Formula, Space group, System, Method, Remark, Result, expt.
Re2STe3, P-1, "sheet, 1 layer", HSE06+D3, -, theoretical minimum direct band gap 1.755 eV, -
tin silicide SnSi₃, "Pmmn, No. 59", "(100) slab, 6.0 Å film, hydrogen-capped", HISS+SOC, -, theoretical minimum direct band gap 2.425 eV, -
InB₂P₂As, "P3m1, No. 156", "(112̄0) slab, 7.0 Å film", SCAN+rVV10, -, theoretical minimum direct band gap 0.927 eV, -
MgCd4S5, R3m, "(11-20) surface, 8.2 Å film", HSE06, -, theoretical minimum direct band gap 2.918 eV, -
ruthenium bismuth antimonide RuBiSb, "P2₁/c, No. 14", "(010) slab, 13.6 Å film", r2SCAN+rVV10, doubtful: the gap is so narrow that the bands may be crossed or inverted, theoretical minimum direct band gap 0.111 eV, -
Zn3SSe2, I-4m2, "(100) surface, 5.9 Å film", HISS+SOC, -, theoretical minimum direct band gap 3.429 eV, -
KNaGe2As2, P3m1, -, r2SCAN, -, theoretical minimum direct band gap 0.733 eV, -
calcium titanium nitride CaTiN₂, "Pmmn, No. 59", "(100) slab, 9.0 Å film", HSE06, -, theoretical minimum direct band gap 2.668 eV, -
cesium scandium cadmium bromide CsScCdBr₆, "P312, No. 149", "(112̄0) slab, 10.5 Å film", HSE06, -, theoretical minimum direct band gap 4.197 eV, -
scandium indium zinc selenide ScInZnSe₃, "Cmcm, No. 63", "(110) slab, 7.5 Å film", optPBE-vdW, -, theoretical minimum direct band gap 1.926 eV, -
lead tin sulfide Pb₃SnS₄, "C2/m, No. 12", -, SCAN+rVV10, -, theoretical minimum direct band gap 0.310 eV, -
ZrPt₂S₂Se₄, "Cm, No. 8", -, sX-LDA, -, theoretical minimum direct band gap 1.129 eV, -
sodium azide, "R3̄m, No. 166", "(101̄0) slab, 5.3 Å film", HSE12s, -, theoretical minimum direct band gap 2.979 eV, -
Rb₃TaSe₂Po₂, "Fmm2, No. 42", -, LDA, -, theoretical minimum direct band gap 1.327 eV, -
indium gallium aluminum phosphide InGaAl₃P₅, "Imm2, No. 44", "(010) slab, 7.8 Å film", SCAN+rVV10, -, theoretical minimum direct band gap 2.015 eV, -
Nb₃SBr₇, "P3m1, No. 156", "atomically thin sheet, 3 layers", HSE06+D3(BJ), "doubtful: the run may have ended in a false, metastable or unconverged electronic or spin state", theoretical minimum direct band gap 0.203 eV, -
Zn₂Ge₃O₈, -, "(100) thin film, about 10 Å thick (on the ordered crystal's own axes)", LDA, -, theoretical minimum direct band gap 2.534 eV, -
Cd₃ZnS₃Te, "Cm, No. 8", "(010) slab, 6.2 Å film", LDA, -, theoretical minimum direct band gap 2.012 eV, -
indium gallium aluminum phosphide InGa₃AlP₅, "Imm2, No. 44", "(100) slab, 7.8 Å film", HSE06, -, theoretical minimum direct band gap 2.274 eV, -
LiO2Cl, P42/ncm, "sheet, 2 layers", HSE12s, -, theoretical minimum direct band gap 4.917 eV, -
CdHgAsBr, Pmma, -, HSE06+D3, -, theoretical minimum direct band gap 1.891 eV, -
Mo4Se7S, R3m, -, HSEsol, -, theoretical minimum direct band gap 1.859 eV, -
bismuth selenobromide, "P3m1, No. 156", -, rVV10, -, theoretical minimum direct band gap 1.086 eV, "BiSeBr (Pnma): smallest direct gap = 1.54 eV (film, room-temperature photoluminescence peak)"
Sr₂ZnNAs, "P2₁/m, No. 11", "(100) slab, 6.5 Å film", HSE12s, -, theoretical minimum direct band gap 0.901 eV, -
magnesium copper phosphide MgCuP, "F4̄3m, No. 216", "(110) slab, 8.2 Å film", N12-SX, -, theoretical minimum direct band gap 1.215 eV, -
vanadia, "C2/m, No. 12", -, r2SCAN+D3(BJ), -, theoretical minimum direct band gap 2.092 eV, "V2O5 (Pmmn): smallest direct gap = 2.3 eV (powder, diffuse reflectance)"
SnGeSeTe, "R3m, No. 160", -, HISS, -, theoretical minimum direct band gap 0.495 eV; directionally averaged hole effective mass (harmonic mean) 0.073 mₑ, -
PbSnSTe, P21/m, -, LDA, -, theoretical minimum direct band gap 0.465 eV, -
magnesium cadmium mercury selenide Mg₂CdHgSe₄, "Cm, No. 8", -, HISS+SOC, -, theoretical minimum direct band gap 2.119 eV, -
BaZnO2, Pna21, "(010) surface, 11.0 Å film", optB88-vdW, -, theoretical minimum direct band gap 2.090 eV, -
mercury zinc sulfide HgZnS₂, "R3m, No. 160", "(112̄0) slab, 4.0 Å film", PBEsol, -, theoretical minimum direct band gap 1.883 eV, -
strontium tin iodide Sr₂SnI₆, "C2/m, No. 12", "atomically thin sheet, 1 layer", HSE06+D3, -, theoretical minimum direct band gap 3.450 eV; directionally averaged hole effective mass (harmonic mean) 1.241 mₑ, -